Simulation summary

| Formula | Symmetry | System | Functional | Remark | Calculated band gap [eV] | measured |
|---|---|---|---|---|---|---|
| MnZnTe₂ | P-3m1, #164 | - | DFT (PBEsol) | - | 0.00 | MnZnTe2 (alloy, F-43m): optical gap = 2.0 eV (UV-vis-NIR absorption edge) |
| RuNiSi₂ | P2₁, #4 | +2% equibiaxial strain in (001), other strain components zero | optB88-vdW | - | 0.00 | - |
| CoMn₃Te₄ | P-3m1, #164 | - | DFT (PBE) | not the ground state | 0.00 | - |
| zincblende cadmium sulphide | F-43m, #216 | - | HSE06@PBE | - | 2.03 | band gap = 2.42 eV (sphalerite, 298 K) |